Calculated properties

Crystal; Symmetry; System; Functional; Remark; Result; lab value
BaSnO₃ (barium metastannate); #148; (112̄0) face, 11.4 Å thick layer; HSE06; -; surface energy 0.6 J/m^2; -
Hf₃Pt₂PdZnIn₂; -; slab model of the (010) surface, ~13 Å thick ({10-10} of the parent hexagonal lattice), outermost In replaced by Cd; HSE06; -; theoretical electronic band gap 0.0 eV; -
SrAg₆F₈ (strontium silver fluoride); #148; hydrogen on the fluorine site (7-fold site), substitution level 1/16; HSE12s; -; "theoretical largest spacing between adjacent energy levels near the Fermi level 2.997 eV; theoretical gap between the highest occupied and lowest unoccupied levels 2.997 eV"; -
ordered Hf₀.₅Zr₀.₅Zn₂; #216; -; LDA; -; D(E) averaged from about 0.4 eV below to about 0.4 eV above EF 0.922 states/eV per atom; -
Hf₂GaAs₃ (hafnium gallium arsenide); #115; -; r2SCAN; -; D(E) averaged from about 0.4 eV below to about 0.4 eV above EF 0.332 states/eV per atom; -
Hf₂TiN (hafnium titanium nitride); #71; (010) face, 4.1 Å thick layer; HSE06; doubtful: it includes the strain energy of another functional's geometry; surface energy 1.9 J/m^2; -
ScCrAs₂ (scandium chromium arsenide); #166; (112̄0) face, 7.5 Å thick layer; mBEEF; -; E_vac − EF 4.7 eV; -
ordered Hf₀.₅Ti₀.₅S₂; #4; -; SevenNet-l3i5 (machine-learned potential); -; formation energy -1.3 eV atom⁻¹; -
Al₄C₃ (tetraaluminium tricarbide); #12; -; LDA; -; "strong-absorption edge at α = 10 × 10⁴ cm⁻¹ 3.324 eV; power reflection coefficient at 589 nm 26.34 %; refractive index at a wavelength of 589 nm 3.108; extinction coefficient k at 589 nm 0.009; refractive index at a wavelength of 193 nm 2.355; extinction coefficient k at 193 nm 1.993"; Al4C3 (phase not stated): refractive index = 2.7 (at 589 nm, hexagonal)
In₅AlAs₆ (indium aluminum arsenide); #156; neutral arsenic antisite on the indium site (site 5 of 5), vs. pure elements, 36 atoms/cell; MACE-MPA-0 (machine-learned potential); -; ΔEf 1.4 eV; -
ordered Sn₀.₂₅Ge₀.₃₁₂₅Si₀.₄₃₇₅; #8; neutral germanium self-interstitial, supercell size: 32 atoms; r2SCAN; -; D(E) averaged from about 0.4 eV below to about 0.4 eV above EF 0.218 states/eV per atom; -
MoSSe; #59; nanosheet, 4L; HSE06+D3; -; cleavage energy Ecl 0.4 J/m^2; -
Ge₉Si₅; #8; tin on the silicon site (site 2 of 5), substitution level 1/15; PBEsol; -; substitution energy E_sub 0.3 eV; -
wolframite-type NiMoO4; P2/c; -; r2SCAN+rVV10; not the ground state; largest local magnetic moment (spin contribution) 1.649 μB; NiMoO4 (C2/m): ordered moment = 1.45 μB (for Ni, 1.5 K, neutron powder diffraction)
BaZn₂ intermetallic; #74; lanthanum on the barium site, substitution level 1/8; PBEsol; -; D(E) averaged from about 0.4 eV below to about 0.4 eV above EF 0.676 states/eV per atom; -
ordered Hf₀.₂₅Zr₀.₅Ti₀.₂₅Si₂; #38; tungsten on the zirconium site, substitution level 1/8; TM; -; D(E) averaged from about 0.4 eV below to about 0.4 eV above EF 0.327 states/eV per atom; -